First-principles data

formula	space group	system	theory	result	measured
YSF	R-3m, rhombohedral	-	r²SCAN	ρ 3.964 g/cm³; ⟨d<sub>NN</sub>⟩ 2.334 angstrom; a 4.488 angstrom; unit-cell edge length c 20.17 angstrom; ⟨d⟩ from the S site to its 4 NNs 2.722 angstrom	YSF (hexagonal β, P63/mmc): density 3.93 g/cm³ (293 K, directly measured, not X-ray, direct density measurement)
ordered MgS<sub>0.5</sub>Se<sub>0.5</sub>	P3m1, trigonal	-	GGA-PBEsol	ρ 2.731 g/cm³; ⟨d<sub>NN</sub>⟩ 2.478 angstrom; a 4.119 angstrom; unit-cell edge length c 6.606 angstrom; ⟨d⟩ from the Mg site to its 4 NNs 2.509 angstrom	-
AlTa<sub>3</sub>	P6<sub>3</sub>/mmc, hexagonal	-	r²SCAN	ρ 13.47 g/cm³; ⟨d<sub>NN</sub>⟩ 2.884 angstrom; a 5.812 angstrom; unit-cell edge length c 4.802 angstrom; ⟨d⟩ from the Ta site to its 12 NNs 2.916 angstrom	-
ordered TiNb<sub>0.5</sub>Ta<sub>0.5</sub>N<sub>2</sub>	Cmmm, orthorhombic	-	r²SCAN	ρ 8.713 g/cm³; ⟨d<sub>NN</sub>⟩ 2.150 angstrom; a 6.122 angstrom; b-axis lattice constant 8.647 angstrom; unit-cell edge length c 3.065 angstrom; ⟨d⟩ from the Ta site to its 6 NNs 2.138 angstrom	-
AlBP<sub>2</sub>	P-4m2, tetragonal	-	GGA-PBEsol	ρ 2.636 g/cm³; ⟨d<sub>NN</sub>⟩ 2.110 angstrom; a 3.470 angstrom; unit-cell edge length c 5.218 angstrom; ⟨d⟩ from the P site to its 4 NNs 2.178 angstrom	-
LiMgPdSb	F-43m	-	GGA-PBEsol	ρ 6.358 g/cm³; ⟨d<sub>NN</sub>⟩ 2.802 angstrom; a 6.471 angstrom; ⟨d⟩ from the Sb site to its 8 NNs 2.802 angstrom	-
ordered Ta<sub>0.5</sub>Nb<sub>0.5</sub>P	Pc, monoclinic	-	GGA-PBEsol	ρ 8.992 g/cm³; ⟨d<sub>NN</sub>⟩ 2.513 angstrom; a 4.688 angstrom; b-axis lattice constant 4.688 angstrom; unit-cell edge length c 6.111 angstrom; interaxial angle β in the conventional cell 112.6 deg	-
Mo<sub>3</sub>Ti<sub>2</sub>	R-3m, rhombohedral	-	GGA-PBEsol	ρ 8.308 g/cm³; ⟨d<sub>NN</sub>⟩ 2.659 angstrom; a 4.396 angstrom; unit-cell edge length c 13.74 angstrom; ⟨d⟩ from the Ti site to its 14 NNs 2.890 angstrom	-
Ti<sub>2</sub>PtRh	P4/mmm, tetragonal	-	GGA-PBEsol	ρ 10.94 g/cm³; ⟨d<sub>NN</sub>⟩ 2.694 angstrom; a 3.257 angstrom; unit-cell edge length c 5.635 angstrom; ⟨d⟩ from the Ti site to its 14 NNs 2.876 angstrom	-
epsilon-HfH<sub>2</sub>	-	-	GGA-PBEsol	ρ 11.79 g/cm³; ⟨d<sub>NN</sub>⟩ 2.030 angstrom; a 3.466 angstrom; unit-cell edge length c 4.232 angstrom; ⟨d⟩ from the Hf site to its 8 NNs 2.030 angstrom	density 11.37 g/cm³ (tetragonal, 298 K), a = 3.478, c = 4.361 Å (diffraction)
TiF<sub>2</sub>	Fm-3m, cubic	-	GGA-PBEsol	ρ 4.311 g/cm³; ⟨d<sub>NN</sub>⟩ 2.206 angstrom; a 5.096 angstrom; ⟨d⟩ from the F site to its 4 NNs 2.206 angstrom	a = 5.156 Å (fluorite); TiF2 (phase not stated): density 3.7 g/cm³
TiGe	P6<sub>3</sub>/mmc, hexagonal	-	r²SCAN	ρ 4.677 g/cm³; ⟨d<sub>NN</sub>⟩ 2.519 angstrom; a 4.428 angstrom; unit-cell edge length c 5.038 angstrom; ⟨d⟩ from the Ti site to its 4 NNs 2.538 angstrom	TiGe (orthorhombic, Pmm2): density 5.86 g/cm³
TiLiO<sub>2</sub>	I4<sub>1</sub>/amd, tetragonal	-	GGA-PBEsol	ρ 4.242 g/cm³; ⟨d<sub>NN</sub>⟩ 2.015 angstrom; a 4.030 angstrom; unit-cell edge length c 8.370 angstrom; ⟨d⟩ from the Ti site to its 6 NNs 2.040 angstrom	TiLiO2 (Fm-3m): density 3.8 g/cm³ (powder, cubic, disordered Li and Ti)
Al<sub>2</sub>GaP<sub>2</sub>N	I-4m2, tetragonal	-	GGA-PBEsol	ρ 3.388 g/cm³; ⟨d<sub>NN</sub>⟩ 2.155 angstrom; a 3.646 angstrom; unit-cell edge length c 14.73 angstrom; ⟨d⟩ from the N site to its 4 NNs 2.009 angstrom	-
RuMo	R-3m	-	GGA-PBEsol	ρ 11.39 g/cm³; ⟨d<sub>NN</sub>⟩ 2.728 angstrom; a 2.728 angstrom; unit-cell edge length c 13.37 angstrom; ⟨d⟩ from the Mo site to its 12 NNs 2.728 angstrom	-
B3 ZnO	-	(001)-plane biaxial strain: +2%	GGA-PBEsol	ρ 5.697 g/cm³; ⟨d<sub>NN</sub>⟩ 1.976 angstrom; shortest bond length from O to its first coordination sphere 1.976 angstrom; maximum first-shell O–neighbour separation r<sub>max</sub> 1.976 angstrom; out-of-plane strain normal to (001) -3.223 %	unstrained ZnO (wurtzite, P63mc): density 5.675 g/cm³ (298 K, X-ray)